Simulation summary

Calculations on NaLi2Sb (#225) with DFT (r2SCAN) yield a volume of 19.8 Å³ per atom.
Calculations on YLaSb2Te2 (#99) with DFT-PBEsol (remark: doubtful) yield a density of states within about 0.2 eV of the Fermi level of 0.163 states/eV per atom.
Calculations on CuBr (P4/nmm) (on the lattice of CuI) with PBE+D3(BJ) yield a lowest optical phonon at the zone centre (negative if imaginary) of -32.85 cm⁻¹.
Calculations on Sr2MgWO6 (#225) (under biaxial strain of +3.6% in the (001) plane, other dimensions fixed) with HSE06@PBE yield a calculated smallest direct gap of 4.598 eV. Measurements on unstrained Sr2MgWO6 (I4/m) find an optical gap of 3.6 eV (onset of absorption, approximate).
Calculations on SnGe4Te5 (Cm) (+1.2% uniaxial strain along [100]) with DFT (LDA) yield a volume of 27.2 Å³ per atom.
Calculations on Y2OTe2 (#187) (under uniaxial strain of -2% in the [0001] direction) with DFT-PBE yield a volume of 27.6 Å³ per atom.
With DFT (r2SCAN), we obtain for BaSrTi2S6 (P4/mmm) a density of states within about 0.2 eV of the Fermi level of 0.185 states/eV per atom.
With DFT-PBE, we obtain for GeSi7C8 (#156) (-2.25% [0001] uniaxial strain, lateral dimensions fixed) a mean distance to the nearest neighbour of 1.876 Å, a shortest distance from Si to its first shell of neighbours of 1.865 Å and a longest distance from Si to its first shell of neighbours of 1.896 Å.
With DFT-PBEsol, we obtain for Na4Mn4PAs3 (#25) a lattice constant a of 3.768 Å, a lattice constant b of 7.548 Å, a lattice constant c of 7.245 Å, a density of 4.572 g/cm³ and a mean distance to the nearest neighbour of 2.518 Å.
Calculations on Cu3Au-type Ag3Au with DFT (LDA) yield a density of states within about 0.2 eV of the Fermi level of 0.254 states/eV per atom and a mean Fermi velocity of 11.14 10⁵ m/s.
With Stillinger-Weber (force field), we obtain for Cd3ZnTe2Se2 (#6) (under biaxial strain of -2.25% in the (001) plane, other dimensions fixed) an energy relative to the unstrained cell of 11.55 meV/atom and a mean in-plane stress, positive in tension of -2.913 GPa.
Calculations on Sn2GePb (#25) (+3.6% shear, axes [010] and [001]) with PET-OMAD-S (machine-learned potential) yield an energy relative to the unstrained cell of 2.813 meV/atom and a shear stress of 0.758 GPa.
Calculations on Ti2InC MAX phase (pressure: 6 GPa) with CHGNet 0.3.0 (machine-learned potential) (remark: without LO-TO splitting) yield a top optical phonon of 500 cm⁻¹.
With DFT-PBE, we obtain for K2PtH6 (#225) (remark: doubtful) a hole mass (harmonic mean over directions) of 2.371 m_e.
Calculations on PtSi (#194) with DFT-PBEsol yield a volume of 15.7 Å³ per atom. Measurements on PtSi (Pnma) find a volume of 14.95 Å³/atom (diffraction).
With DFT-PBE, we obtain for AlSb (#63) (under uniaxial strain of +3% in the [010] direction) (remark: doubtful) an energy relative to the unstrained cell of 1.075 meV/atom.
With DFT-PBEsol, we obtain for DyLaNi2C4 (#38) a volume of 12.6 Å³ per atom.
Calculations on Li2VO3 (Cc) (spins alternating (001) planes) with DFT-PBE yield a largest spin moment on one atom of 0.542 μB and an energy relative to the ferromagnetic start of 98.68 meV per V atom.
Calculations on Zr10AlGaSn6 (#162) with DFT (r2SCAN) yield a lattice constant a of 8.703 Å, a lattice constant c of 5.896 Å, a density of 7.390 g/cm³ and a mean distance to the nearest neighbour of 2.871 Å.
Calculations on Ti2SiGe (#11) with DFT-PBE yield a density of states within about 0.4 eV of the Fermi level of 0.449 states/eV per atom.
Calculations on GaAl6BAs8 (#111) with DFT-PBE yield a calculated band gap of 0.73 eV.
With DFT-PBE, we obtain for a 2D form of PtS2 an electron affinity of 4.60 eV.
Calculations on Hf2Zr3NbN6 (P3m1) (+1.2% shear strain between [1-100] and [0001]) with revPBE yield a density of states within about 0.4 eV of the Fermi level of 0.281 states/eV per atom.
Calculations on hexagonal close-packed Ni with LAK yield a density of states within about 0.2 eV of the Fermi level of 1.050 states/eV per atom, a mean Fermi velocity of 3.440 10⁵ m/s, a spin polarisation near the Fermi level of -76.41 % and a largest spin moment on one atom of 0.764 μB. Experiment gives Ni (fcc, Fm-3m) an ordered moment of 0.6 μB (for Ni, 0 K, neutron diffraction).
Calculations on La2WO6 (#121) ((001) biaxial strain, ε = -1%) with CHGNet 0.3.0 (machine-learned potential) yield an energy relative to the unstrained cell of 1.163 meV/atom and a mean in-plane stress, positive in tension of -1.005 GPa.
Calculations on ZnRuP2 (R3m) (+2.4% biaxial strain in the (0001) plane) with DFT-PBE yield a density of states within about 0.2 eV of the Fermi level of 0.817 states/eV per atom and a mean Fermi velocity of 3.293 10⁵ m/s.
Calculations on ScAu2MnO4 (#164) with DFT (r2SCAN) yield a density of states within about 0.2 eV of the Fermi level of 0.216 states/eV per atom, a spin polarisation near the Fermi level of 99.70 % and a largest spin moment on one atom of 3.943 μB.
With DFT (r2SCAN), we obtain for GaAlSb2 (#8) a calculated band gap of 0.93 eV.
With DFT (r2SCAN), we obtain for wolframite-type NiWO4 (under uniaxial strain of -2.4% in the [001] direction) a volume of 10.6 Å³ per atom. As measured, unstrained NiWO4 (P2/c) has a volume of 10.65 Å³/atom (diffraction).
With DFT (LDA), we obtain for B2 AuMg a density of states within about 0.2 eV of the Fermi level of 0.265 states/eV per atom and a mean Fermi velocity of 13.12 10⁵ m/s.
With DFT-PBEsol, we obtain for SrGa2 (#191) a bulk modulus of 47 GPa.
With DFT-PBEsol, we obtain for CoNiAl2 (#123) (pressure: 1.5 GPa) a change in volume of -0.809 %.